r2SCAN + spin-orbit coupling predicts that monoclinic CuAg₂FrSe₂ (space group C2/m) has a valence spin splitting of 0.00 meV, a valence spin splitting coefficient α of 0.00 eV Å, a conduction spin splitting of 0.00 meV and a conduction spin splitting coefficient α of 0.00 eV Å.
r2SCAN predicts that GdAg2InO4 (space group P-3m1) has a mean Bader charge (Ag) of 0.50 e, a mean Bader charge (Gd) of 2.11 e, a mean Bader charge (In) of 1.94 e and a mean Bader charge (O) of -1.26 e.
r2SCAN+rVV10 predicts that monoclinic HfGe₂F₈ (space group C2/m) has a mean electron effective mass of 1.10 electron masses.
r2SCAN+rVV10 shifted to the HSE06 gap gives RbIrSe2 (space group P-3m1) a refractive index at 589 nm (across c) of 3.54 and a refractive index at 589 nm (along c) of 2.87.
As measured, Li7SbO6 (R3) has a volume of 9.05 Å³/atom (diffraction). r2SCAN predicts that triclinic Li₇SbO₆ (space group P1) has a volume of 9.0 Å³ per atom.
r2SCAN gives orthorhombic VGd₃O₇ (space group C222₁) a formation energy of -3.39 eV per atom.
r2SCAN predicts that aluminogermanate sodalite Al₃Na₄Ge₃O₁₂I has an electrons per atom (filled shells, O 2p) of 5.2, a band centre from the valence band top (filled shells, O 2p) of -2.41 eV, an electrons per atom (filled shells, I 5p) of 5.7 and a band centre from the valence band top (filled shells, I 5p) of -0.03 eV.
r2SCAN+U+rVV10 predicts that RbTlNiBr4 (space group P21/m) has a distance to the next valence band of its spin of 0.00 eV.
r2SCAN gives Tm2Fe2Si2C (space group C2/m) a states at the Fermi level of 0.34 per eV per atom.
r2SCAN gives orthorhombic Cu₅MgSc₆ (space group Cmmm) a width of hyperbolic range of 0.00 eV and a mean interband ε2 from 800 to 2500 nm of 26.
r2SCAN predicts that tetragonal CeNaK₂F₈ (space group I4̄m2) has a net magnetic moment of 0.08 μB per atom.
r2SCAN gives triclinic Ir₂Rh₃Ni₂ (space group P1̄) a volume of 13.1 Å³ per atom.